Simulation summary

With PBE0-1/3, we obtain for Cu2Mo2O7 (space group P-1) a K0 of 63 GPa.
Calculations on triclinic C18H14O2S2 (space group P-1) (at 2 GPa) with HSE06+D3(BJ) yield a cell volume per atom of 9.2 Å3/atom. Experiment gives C18H14O2S2 (P-1) at ambient pressure a volume of 10.94 Å³/atom (293 K, diffraction).
With DFT-PBEsol, we obtain for orthorhombic Ta11Cr (space group Cmmm) a cell volume per atom of 17.2 Å3/atom.
Calculations on tetragonal HfNi4Zn2Ge (space group P4/mmm) with DFT-PBEsol yield a DOS within ~0.2 eV of EF of 0.588 states/eV per atom.